Computed values

| crystal | space group | system | theory | result | measured |
|---|---|---|---|---|---|
| iron bismuth selenide (FeBi2Se4) | - | atomically thin sheet, ε_biax = +3% in plane | LDA | spin polarization near E_F -71.25 %; highest spin magnetic moment among all atomic sites 3.172 μ_B; strain energy per atom 12.40 meV per atom; avg. in-plane σ_2D (tension > 0) 3.281 N/m | - |
| hexagonal Ta-V-Co compound TaVCo6 | P-6m2 | at a pressure of 4 GPa | r²SCAN | volumetric strain -1.426 % | - |
| vacancy-ordered double perovskite cesium hexachlorotellurate | - | - | HSE06@PBE | computed lowest direct bandgap 3.626 eV | - |
| orthorhombic tantalum tungsten molybdenum silicide (TaWMo2Si8) | Pmmm | +1.5% biaxial strain in (100), no Poisson relaxation | r²SCAN | ⟨d_NN⟩ 2.633 angstrom; shortest Si–neighbor distance in the first coordination shell 2.599 angstrom; maximum first-shell bond length around silicon 2.711 angstrom | - |
| tetragonal lithium iron phosphide (LiFeP) | P4/nmm | +4.5% strain applied along the [110] axis | PET-OMAD-S (machine-learned potential) | atomic volume 13.2 Å^3/atom | - |
| tetragonal GeMoSi | I4mm | +0.75% strain applied along the [001] axis | r²SCAN | density of states N(E) averaged over approximately E_F ± 0.2 eV 0.094 states/eV per atom | - |
| tetragonal GeMgN4Si2 | I-4 | at a pressure of 8 GPa | r²SCAN | atomic volume 10.9 Å^3/atom | - |
| Ga7Te10 | R32 | - | GGA-PBE | lattice parameter a 14.73 angstrom; cell parameter along the c axis 18.18 angstrom; crystal density 5.142 g/cm³; ⟨d_NN⟩ 2.636 angstrom | a = 14.323, c = 17.855 Å (diffraction) |